crystal	symmetry	system	functional	remark	result	experiment
yttrium cobalt selenide Y₃Co₂Se₂	No. 166	-	DFT (LDA)	-	enthalpy of formation -1.2 eV per atom	-
potassium rhodium oxide K₉Rh₂O₉	No. 1	-	DFT (r2SCAN)	-	average volume per atom 19 Å^3/atom	-
rubidium scandium chloride RbScCl₃	No. 74	-	r2SCAN+rVV10	-	enthalpy of formation -2.3 eV per atom	-
Br₃H₃OP₂	No. 8	-	r2SCAN+D3	-	enthalpy of formation -0.5 eV per atom	-
neodymium arsenate (NdAsO₄)	No. 141	-	DFT (r2SCAN)	-	enthalpy of formation -2.6 eV per atom	-
modderite (cobalt arsenide)	-	-	r2SCAN+rVV10	-	max. atomic moment 0.36 μ_B; magnetisation μ0M 0.15 T; abs((N_↑ − N_↓)/(N_↑ + N_↓)) at EF 49 %; min(E_non-FM) − EFM 11 meV per magnetic atom	-
intermetallic Fe₃Co₂	No. 166	-	DFT (r2SCAN)	-	magnetic moment 2.4 μ_B/atom	-
iron(II,III) oxide (Fe₃O₄)	No. 12	-	r2SCAN+U	-	max. atomic moment 3.89 μ_B; magnetisation μ0M 0.93 T; min(E_non-FM) − EFM -108 meV per magnetic atom	Fe3O4 (Fd-3m): ordered moment = 3.82 μB (single crystal, for Fe, 298 K, A (tetrahedral) site, 1.2% Ti, room temperature uncertain); Fe3O4 (inverse spinel, Fd-3m): saturation magnetisation = 0.603 T (saturation)
barium magnesium nitride Ba₂MgN₂	No. 72	-	DFT (r2SCAN)	-	enthalpy of formation -0.6 eV per atom	-
PmTeCl	P4/nmm	-	r2SCAN+rVV10	4f moments left out	magnetic moment 0.0 μ_B/atom	-
sodium hydrosulfide (NaHS)	No. 160	-	DFT (r2SCAN)	-	enthalpy of formation -0.8 eV per atom	NaHS (R-3m): formation enthalpy = -237.23 kJ/mol, or -0.81957 eV/atom (298 K)
intermetallic ThScAl	No. 139	-	DFT (r2SCAN)	-	magnetic moment 0.0 μ_B/atom	-
BGaO₄Pb	No. 11	-	DFT (r2SCAN)	-	mass density 6.85 g/cm3; decomposition energy (negative if stable) 119 meV/atom; crystal binding energy relative to isolated atoms 5.29 eV per atom	-
NiScAsO6	P312	-	r2SCAN+U	-	enthalpy of formation -1.9 eV per atom	-
K2MnVF6	Fm-3m	-	DFT-PBE	-	average volume per atom 15 Å^3/atom	-
barium aluminum telluride BaAl₄Te₇	No. 31	gap: HSE06, wavelength: 450, thickness: 500	r2SCAN+rVV10 with independent particles and HSE06's gap	-	polarization anisotropy of the absorption onset 0.36 eV; linear absorption coefficient at a wavelength of 450 nm 2.07 per μm; photovoltaic efficiency limit for an absorber thickness of 500 nm 10.4 %; IPA optical dielectric constant 7.06	-
rubidium magnesium vanadium chloride Rb₂MgVCl₆	No. 51	-	DFT (r2SCAN)	-	average volume per atom 26 Å^3/atom	-
intermetallic LiCaBi	No. 62	-	r2SCAN+rVV10	-	shear modulus G 27 GPa; Young's modulus E 65 GPa	-
cesium manganese chromium selenide CsMnCrSe₂	No. 66	-	DFT (r2SCAN)	-	mass density 4.97 g/cm3; decomposition energy (negative if stable) 31 meV/atom; crystal binding energy relative to isolated atoms 3.50 eV per atom	-
intermetallic Lu₃Ni₂	No. 12	-	DFT (r2SCAN)	-	enthalpy of formation -0.4 eV per atom	-
Bi2Si2O7	P21/c	-	DD-r2SCANH with spin-orbit coupling	-	theoretical Eg 4.5 eV	-
CrMnP	P-62m	-	DFT-PBE	-	average volume per atom 12 Å^3/atom	-
Ac₂FGe₂	No. 63	-	DFT (r2SCAN)	-	magnetic moment 0.0 μ_B/atom	-
uranium iron silicide UFeSi	No. 62	-	DFT (r2SCAN)	the magnetic order is undecided	max. atomic moment 2.06 μ_B; magnetisation μ0M 0.12 T; abs((N_↑ − N_↓)/(N_↑ + N_↓)) at EF 12 %	-
copper niobium selenide CuNb₃Se₆	No. 182	-	r2SCAN+rVV10	-	enthalpy of formation -0.9 eV per atom	-
rubidium lithium platinum selenide Rb₂Li₂PtSe₃	No. 71	-	hybrid DFT (HSE06)	-	theoretical direct band gap 2.29 eV	-
RbCuO	I4/mmm	-	hybrid DFT (HSE06)	-	theoretical Eg 2.8 eV	-
InGaTe2	C2/m	-	HSE06 with spin-orbit coupling	-	theoretical Eg 0.9 eV	-
protactinium pentoxide (Pa₂O₅)	No. 87	-	DFT (r2SCAN)	-	mass density 9.36 g/cm3; crystal binding energy relative to isolated atoms 7.66 eV per atom	Pa2O5 (cubic fluorite-related, Fm-3m): density = 11.14 g/cm³
europium nickel platinum hydride EuNi₂Pt₂H₅	No. 139	-	the learned potential PET-OMATPES, at its own relaxed structure and not DFT's	-	equilibrium volume predicted by a machine-learned interatomic potential 10.20 Å^3/atom; formation energy ΔEf with structures relaxed and evaluated by a machine-learned interatomic potential -0.260 eV per atom; MLIP energy above competing phases (MLIP-relaxed structures) 94 meV/atom	-
scandium iron rhodium boride Sc₂FeRh₅B₂	No. 127	-	DFT (r2SCAN)	-	average volume per atom 13 Å^3/atom	volume = 13.13 Å³/atom (diffraction)
rubidium lead titanium oxide Rb₄Pb₂Ti₃O₇	No. 2	NSP calculation	r2SCAN+rVV10	-	bulk modulus B 27 GPa	-